- TiN in R3m: LDA cell volume per atom 9.2 A^3/atom [experimental value: TiN (Fm-3m): volume = 9.49 Å³/atom (diffraction)]